First-principles data

When TaSnPt2Te8 in P2/m is calculated with r2SCAN+D3(BJ), the crystal density is 8.491 g/cm^3, the avg. NN distance r_NN is 2.752 Å, the lattice parameter a is 5.901 Å, the lattice parameter b is 8.193 Å, the lattice constant c is 6.919 Å and the conventional-cell β is 90.07 deg.
When cubic Cd3MnO4 in Pm-3m, No. 221 is calculated with MACE-MPA-0 (machine-learned potential), the polycrystalline shear modulus in the Voigt-Reuss-Hill approximation is 46.25 GPa, the E_VRH is 124.3 GPa, the highest phonon frequency at q = 0 for the cell used in the calculation is 453.2 cm⁻¹, the Hill-averaged Poisson ratio is 0.343, the longitudinal wave velocity of the polycrystalline aggregate is 5.191 km s⁻¹ and the transverse sound velocity v_t of the polycrystalline aggregate is 2.535 km s⁻¹.
When Mn2InSb in P-6m2 is calculated with SevenNet-l3i5 (machine-learned potential), the bulk modulus is 80 GPa.
When a nanosheet of Sn2SeTe is calculated with PBEsol, the conduction-band effective mass is 0.07 m_e.
When CrMoC2 in Pmm2 is calculated with SevenNet-l3i5 (machine-learned potential), the E_f is -0.02 eV atom⁻¹.
We ran HSE06 on monoclinic In4Ga3P6As in Cm, No. 8 and found that its theoretical E_gap is 1.59 eV.
As measured, PbFCl (P4/nmm) has a volume of 20.40 Å³/atom (diffraction). When matlockite (PbFCl) in P4/nmm, No. 129 is calculated with PBEsol, the average volume per atom is 19.8 A^3/atom.
When monoclinic SnSiO4 in C2, No. 5 (+0.8% [010] uniaxial strain) is calculated with LDA, the average volume per atom is 15.7 A^3/atom.
We ran r2SCAN on tetragonal Pb2HgSn2Te5 in P4mm, No. 99 (under 2 GPa pressure) and found that its lattice parameter a is 4.384 Å, its lattice constant c is 15.85 Å, its crystal density is 8.126 g/cm^3, its avg. NN distance r_NN is 3.061 Å, its minimum first-shell coordination distance d_min of Pb is 3.049 Å and its maximum first-shell Pb–neighbour separation r_max is 3.453 Å.
We ran PBE0@PBE on Rb2K3Cl5 in C2/m (+1% biaxial strain in the (001) plane) and found that its theoretical E_gap is 7.18 eV.
We ran PBEsol on trigonal Ta2V3CN4 in P3m1, No. 156 and found that its density of states N(E) averaged over approximately E_F ± 0.2 eV is 0.377 states/eV per atom.
When monoclinic ScAl2N3 in Cm, No. 8 is calculated with PET-OMat-S (machine-learned potential), the average volume per atom is 11.7 A^3/atom.
When trigonal GeSi3O8 in P3, No. 143 is calculated with PBEsol, the average volume per atom is 16.3 A^3/atom.
We ran PBE on Sc2PbTiO6 in Pmn21 and found that its hole conductivity effective mass (directional harmonic mean) is 1.685 m_e.
We ran PET-OMat-S (machine-learned potential) on monoclinic InScAl2N4 in Pm, No. 6 and found that its polycrystalline shear modulus in the Voigt-Reuss-Hill approximation is 75.41 GPa, its E_VRH is 194.2 GPa, its Hill-averaged Poisson ratio is 0.288, its longitudinal wave velocity of the polycrystalline aggregate is 7.585 km s⁻¹, its transverse sound velocity v_t of the polycrystalline aggregate is 4.139 km s⁻¹ and its elastic Debye temperature θ_D is 588.8 K.
When rhombohedral SrFe2B2O7 in R32, No. 155 is calculated with PBE+U, the largest on-site spin moment is 4.200 μ_B.
We ran PBE on tetragonal CoNiRhAl in I-4m2, No. 119 and found that its magnetization M is 0.52 μB/atom.
When a nanosheet of Bi3SbTe6 is calculated with HSE06@PBE, the theoretical E_g (direct) is 1.603 eV.
When tetragonal BaSrRu2O6 in P4/mmm, No. 123 is calculated with PBE, the density of states N(E) averaged over approximately E_F ± 0.2 eV is 0.474 states/eV per atom and the near-E_F spin polarization is -1.15 %.
We ran PBE on monoclinic Mn4GaAlB4 in C2/m, No. 12 ((010) biaxial strain, ε = +0.5%) and found that its maximum first-shell Ga–neighbour separation r_max is 2.910 Å and its out-of-plane strain ε_⊥ for the (010) orientation is -0.298 %.
We ran LDA on tetragonal In3Ga2P5 in I-4m2, No. 119 (+1.2% [100] uniaxial strain) and found that its conduction-band effective mass is 0.07 m_e.
We ran PBEsol on In2GaBP4 in Pm and found that its crystal density is 4.508 g/cm^3, its avg. NN distance r_NN is 2.214 Å, its lattice parameter a is 6.255 Å, its lattice parameter b is 3.776 Å, its lattice constant c is 6.770 Å and its conventional-cell β is 90.12 deg.
Experimentally, unstrained SnSe (Fm-3m) has a volume of 27.27 Å³/atom (diffraction). When rock-salt tin selenide in Fm-3m, No. 225 ((001) biaxial strain, ε = +1.5%) is calculated with LDA, the average volume per atom is 26.2 A^3/atom.
When hexagonal SiGa in P6_3/mmc, No. 194 is calculated with LDA+SOC (remark: doubtful: it includes the strain energy of another functional's geometry), the E_f is 0.29 eV atom⁻¹.
When tetragonal HfZrO4 (HZO) in I-4m2, No. 119 is calculated with PBEsol, the average volume per atom is 14.1 A^3/atom.
We ran LDA on a nanosheet of Ga2SeS (remark: doubtful) and found that its EA is 3.82 eV.
We ran rigid-ion Morse (force field) on orthorhombic Mg3ZnO4 in Imm2, No. 44 (+2% [100] uniaxial strain) and found that its E_strain is 0.686 meV/atom and its axial stress under uniaxial loading (tensile positive) is 0.946 GPa.
We ran PET-OMat-S (machine-learned potential) on GeSiS4 in I-4 and found that its E_f is -0.49 eV atom⁻¹.
In the lab, ZnO (Fm-3m) shows a bulk modulus of 191 GPa (powder, 300 K, X-ray P-V-T Birch-Murnaghan fit). We ran PET-MAD-S 1.6 (machine-learned potential) on rock-salt ZnO in Fm-3m and found that its bulk modulus is 178 GPa.
We ran PBEsol on monoclinic TlTi5S8 in C2/m, No. 12 ((001) biaxial strain, ε = -2.4%) and found that its average volume per atom is 17.3 A^3/atom.
We ran PBE+U on monoclinic Ag2CrF5 in C2/c, No. 15 and found that its lattice parameter a is 11.12 Å, its lattice parameter b is 5.746 Å, its lattice constant c is 7.808 Å and its conventional-cell β is 110.6 deg.
We ran TPSS on tetragonal Zr2Al in I4/mcm, No. 140 ((001) biaxial strain, ε = +1.6%) and found that its density of states N(E) averaged over approximately E_F ± 0.2 eV is 1.062 states/eV per atom.